Calculated properties

orthorhombic ordered CsAuSe1.5S0.5 in Amm2 by M11 => calculated minimum direct band gap 6.180 eV
rhombohedral ZnAlAsS in R3m, +1% (10-10) biaxial strain by PBEsol (remark: without LO-TO splitting) => top zone-centre optical mode 396 cm⁻¹
monoclinic ordered Pb2TeBr0.5Cl1.5 in Cm by HSE06 => calculated electronic band gap 2.36 eV
CdHgSTe in Cm by SOGGA11 => volume per atom 33.3 A^3/atom
bcc molybdenum, uniaxial [110] strain of +1% by r²SCAN => volume per atom 15.7 A^3/atom; vs measured: unstrained Mo (Im-3m): volume 15.57 Å³/atom (diffraction)
orthorhombic PtPd5 in Cmmm by SevenNet-l3i5 (machine-learned potential) => ΔHf -0.02 eV per atom
trigonal YFe2S3 in P-3m1 by PBEsol+SOC (remark: not the ground state) => mean density of states in a window of roughly ±0.2 eV centred on EF 1.185 states/eV per atom, maximum local spin moment 3.161 Bohr magnetons, magnitude of the largest atomic orbital magnetic moment 0.113 Bohr magnetons
monoclinic Ra2YBiO6 in C2/m by HSE06+BSE => Eb^exc of the direct-exciton ground state 0.712 eV, n at 589 nm including e–h interaction 2.208
tetragonal Ta4WRe in P4/mmm by r²SCAN => density ρ 17.83 g/cm³, nearest-neighbor distance averaged over all atoms 2.768 Å, a 3.216 Å, cell length c 9.845 Å, mean Re-site bond distance (CN = 8) 2.760 Å
rhombohedral MgIn2SiO6 in R-3 by r²SCAN+D3(BJ) => static dielectric constant ε0 23.5
tetragonal ordered Ba0.5Ca1.5Zn in P4mm by PET-OMat-S (machine-learned potential) => incompressibility 20 GPa
cubic HgSn in Pm-3m by PBEsol => mean density of states in a window of roughly ±0.2 eV centred on EF 0.432 states/eV per atom, avg. Fermi velocity vF 13.05 10⁵ m/s, c11 56.50 GPa, c12 58.02 GPa, c44 3.19 GPa
MgAg2Cu in I4/mmm by vdW-DF3-opt1 => calculated electronic band gap 0.00 eV
Sr2AlNbO6 in P4/mmm by HSE06 => volume per atom 12.0 A^3/atom
orthorhombic KNbO3 (potassium niobium oxide) in Amm2, -1.6% (010) biaxial strain by r²SCAN+D3(BJ)-ATM => strain-induced change in total energy 7.530 meV/atom, mean in-plane stress σ∥ (positive = tensile) -5.976 GPa
SnSi3 in R3m by PBEsol => ΔHf 0.13 eV per atom
rhombohedral CuAlTe2 (copper aluminum telluride) in R3m, uniaxial [1-100] strain of +1.5% by r²SCAN (remark: without LO-TO splitting) => top zone-centre optical mode 371 cm⁻¹
cubic MgY3C in Pm-3m, uniaxial [110] strain of +1% by r²SCAN (remark: without LO-TO splitting) => top zone-centre optical mode 275 cm⁻¹
HfGeO4 in Cmmm, at 10 GPa by WC => calculated minimum direct band gap 1.797 eV
Cs2RbK3At6 in Cm by r²SCAN => volume per atom 53.8 A^3/atom
tetragonal Mg2Sc2Ag3Zn in P-4m2 by r²SCAN => volume per atom 18.6 A^3/atom
tetragonal KHI2 in I4/mcm by PBEsol => incompressibility 11 GPa
monoclinic Mg2Ge3O8 in C2/m by rigid-ion Morse (force field) => volume per atom 10.6 A^3/atom
monoclinic K2CdBr2Cl2 in C2/m, -0.75% (001) biaxial strain by PBEsol (remark: without LO-TO splitting) => top zone-centre optical mode 229 cm⁻¹